Computed values

crystal; space group; case; theory; remark; result; measured
Pt3Ni; I4/mmm; -; PBEsol+DMFT; -; "maximum dynamically screened moment of a d shell in the paramagnetic state 0.356 Bohr magnetons; largest instantaneous d-shell magnetic moment 1.052 Bohr magnetons; mass enhancement m*/m 1.368"; -
ordered Sn0.375Si0.625; I-42m; Sb incorporated on the Sn sublattice (site 2 of 2), sublattice concentration 1/15; HSE; -; "theoretical largest E_g near the Fermi energy 0.916 eV; theoretical highest occupied to lowest unoccupied eigenvalue gap 0.000 eV"; -
Mg3CdF8; Cmmm; neutral Mg vacancy (site 1 of 2), 24-atom cell, from the pure elements; GGA-PBEsol; -; formation energy E_f 12.30 eV; -
Ir2AuZn3 (110); P4/mmm; 6.5 Å thick; WC; -; vacuum work function 5.07 eV; -
Y3Ag3SnSe8; R-3m; -; GGA-PBEsol; -; D(E) averaged from about 0.4 eV below to about 0.4 eV above E_F 0.259 states/eV per atom; -
WMoTe4; -; Nb substituting for W in a sheet, 1 in 6; GGA-PBEsol; doubtful; energy of substitution -1.01 eV; -
TiTaCr4; F-43m; Zr incorporated on the Ti sublattice, sublattice concentration 1/4; r²SCAN; -; D(E) averaged from about 0.4 eV below to about 0.4 eV above E_F 0.667 states/eV per atom; -
Al16P10SiAs5; P1; mid pair; vdW-DF2; doubtful: it includes the strain energy of another functional's geometry; energy change ΔE on forming the pair from isolated defects -0.116 eV; -
BaAgGaGe2 (100); I-4m2; 4.6 Å thick; r²SCAN; -; D(E) averaged from about 0.2 eV below to about 0.2 eV above E_F 0.521 states/eV per atom; -
MgCu2GeSe4 (100); I-42m; 8.6 Å thick; r2SCAN+D3(BJ); -; ionisation energy 5.45 eV; -
In4Ga2N5As; P1; neutral N vacancy (site 4 of 5), 24-atom cell, from the pure elements; GGA-PBEsol; -; formation energy E_f 0.81 eV; -
In2CrMnO6; P1; neutral O monovacancy (site 2 of 6), 30-atom host supercell, chemical potentials taken from the elemental phases; r²SCAN; -; formation energy E_f 4.40 eV; -
In4Ga2AlAs7; Cm; neutral Ga self-interstitial, cell size N_atoms = 42; HSE; -; "theoretical largest E_g near the Fermi energy 0.689 eV; theoretical highest occupied to lowest unoccupied eigenvalue gap 0.000 eV"; -
NdZnAsO (100); P4/nmm; 4.0 Å thick; r²SCAN; -; electron affinity (EA) 4.07 eV; -
L12 Au3Cu; -; Pd incorporated on the Cu sublattice, sublattice concentration 1/8; HISS; -; D(E) averaged from about 0.4 eV below to about 0.4 eV above E_F 0.222 states/eV per atom; -
RbPb2Br5; I4/mcm; neutral Rb vacancy, 32-atom cell, from the pure elements; r²SCAN; -; formation energy E_f 5.24 eV; -
MgPd3Cu2 (10-10); P-3m1; 3.7 Å thick; r²SCAN; doubtful; D(E) averaged from about 0.2 eV below to about 0.2 eV above E_F 0.365 states/eV per atom; -
TiRu5Si4; P4/mmm; Bi incorporated on the Si sublattice (site 2 of 2), sublattice concentration 1/16; r²SCAN; -; energy of substitution 4.45 eV; -
CaZnIn4; -; film, in (110) orientation,, around 13 Å in thickness, indices relative to the ordered structure's axes, outermost Ca exchanged for Sr; HSE; -; theoretical energy band gap 0.00 eV; -
niobium monosulfide; P-3m1; Mo incorporated on the Nb sublattice, sublattice concentration 1/18; GFN1-xTB (tight binding); -; D(E) averaged from about 0.4 eV below to about 0.4 eV above E_F 1.645 states/eV per atom; -
NiCuSn2; Pmma; Zn incorporated on the Ni sublattice, sublattice concentration 1/8; r2SCAN+rVV10; -; energy of substitution 0.73 eV; -
LaAuAlGa5; P4mm; -; DFT-LDA; doubtful: it includes the strain energy of another functional's geometry; mixing energy relative to LaAuGa6 and LaAuAl6 in the P4/mmm structure 25.55 meV per atom; -
Ti4CoPt3Si4; Pm; neutral Ti monovacancy (next to 1 Co, 5 Pt, 5 Si and 4 Ti), cell size N_atoms = 24; HISS; -; D(E) averaged from about 0.4 eV below to about 0.4 eV above E_F 0.388 states/eV per atom; -
Ti2TaFe (110); P4/mmm; 12.6 Å thick; optB86b-vdW; -; D(E) averaged from about 0.2 eV below to about 0.2 eV above E_F 0.850 states/eV per atom; -
Hf3Cu2Zn3; P-62m; neutral Cu monovacancy, 24-atom host supercell, chemical potentials taken from the elemental phases; HSE; doubtful: it includes the strain energy of another functional's geometry; formation energy E_f 0.79 eV; -
h-gallium telluride; -; Au incorporated on the Te sublattice, sublattice concentration 1/16; rVV10; -; D(E) averaged from about 0.4 eV below to about 0.4 eV above E_F 0.105 states/eV per atom; -
TiCu5; F-43m; neutral Ti-on-Cu antisite (16-fold site), 24-atom cell, Cu-rich; SevenNet-0 (machine-learned potential); -; formation energy E_f -0.13 eV; -
InAl4P2As3 (100); Imm2; 6.0 Å thick; TASK; -; electron affinity (EA) 4.63 eV; -
silver aluminum telluride; I-42d; Y incorporated on the Ag sublattice, sublattice concentration 1/10; HSE; doubtful: a hybrid seldom loses a moment, so this one has probably kept a false state from its start; "theoretical largest E_g near the Fermi energy 1.798 eV; net spin magnetisation per cell 0.000 Bohr magnetons; highest spin moment of any atom 0.009 Bohr magnetons"; undoped AgAlTe2 (I-42d): band gap 2.35 eV
Hg2Zn3Te5; Cm; (010) surface, 6.6 Å film; GGA-PBEsol; -; electron affinity (EA) 3.81 eV; -
H2InAsO5; P-1; Pb incorporated on the In sublattice, sublattice concentration 1/4; HSE; -; energy of substitution 3.06 eV; -
La3Ag3Ga6AlIn2; F222; -; optPBE-vdW; -; "D(E) averaged from about 0.4 eV below to about 0.4 eV above E_F 0.319 states/eV per atom; mixing energy relative to LaAgGa2Al and LaAgGa2In in the I-4m2 structure -0.098 meV per atom"; -